Calculated properties

formula	symmetry	system	functional	result	expt.
orthorhombic Li<sub>2</sub>GeSe<sub>3</sub>	Cmc2<sub>1</sub>	-	DFT (r2SCAN)	shear elastic modulus 14 GPa; E-modulus 36 GPa	-
ZnTiN2	P3m1	-	r2SCAN+rVV10	ΔH<sub>f</sub> -1.1 eV/atom	-
Sr5LaAlHf3Ge2O18	P21/m	-	DFT (r2SCAN)	theoretical density 7.09 g/cm3; ΔE vs. competing phases 19 meV/atom; E<sub>coh</sub> per atom 6.40 eV/atom	-
monoclinic PbSnP<sub>4</sub>N<sub>8</sub>	Cm	-	r2SCAN+rVV10	theoretical bandgap 3.2 eV	-
Tl2BaTe2	R-3m	-	optB86b-vdW	ΔH<sub>f</sub> -0.9 eV/atom	-
cubic Ca<sub>3</sub>Y<sub>2</sub>Ti<sub>3</sub>O<sub>12</sub>	Ia-3d	-	DFT (r2SCAN)	shear elastic modulus 47 GPa; E-modulus 124 GPa	-
orthorhombic FeAsO<sub>4</sub>	Cmcm	-	r2SCAN+U	theoretical density 4.62 g/cm3; ΔE vs. competing phases -28 meV/atom	FeAsO4 (monoclinic, P21/c): density = 4.32 g/cm³ (single crystal, specific gravity)
rhombohedral Cs<sub>2</sub>KYH<sub>6</sub>	R-3m	(01-12) face	DFT (r2SCAN)	valence band maximum below the vacuum level 4.3 eV	-
CuAu-ordered AgInSe2	P-4m2	-	r2SCANh	average volume per atom 28 Å3/atom	AgInSe2 (I-42d): volume = 27.27 Å³/atom (diffraction)
tetragonal Fe<sub>3</sub>Pd	P4/nmm	-	DFT (r2SCAN)	B<sub>0</sub> 173 GPa	-
ThCoNiGa2	P4/nmm	-	DFT (r2SCAN)	maximum local moment m<sub>max</sub> 1.07 μB; magnetization 0.00 T; magnitude of the spin polarisation of the Fermi-level density of states 0.00 %; E(lowest non-FM order) − E(FM) -44 meV per magnetic atom	-
monoclinic Cu<sub>2</sub>Al<sub>2</sub>TeS<sub>3</sub>	C2	-	the study of doping limits (r2SCAN, against HSE06's band edges)	n-type pinning energy below the CBM 1.03 eV; p-type doping limit relative to the valence band maximum 0.19 eV; lower of the n-type and p-type doping limits 0.19 eV	-
K3Cu3W2S7	P21	(100) surface	DFT (r2SCAN)	surface energy γ 0.0 J/m^2	-
Cu27Se16	Pmm2	-	DFT (r2SCAN)	magnetization M 0.0 μ_B/atom	-
Ga8SbAs7	F-43m	-	DFT (r2SCAN)	ΔH<sub>f</sub> -0.4 eV/atom	-
triclinic Ca<sub>2</sub>GaSb(BO<sub>3</sub>)<sub>4</sub>	P-1	-	DFT (r2SCAN)	magnetization M 0.0 μ_B/atom	-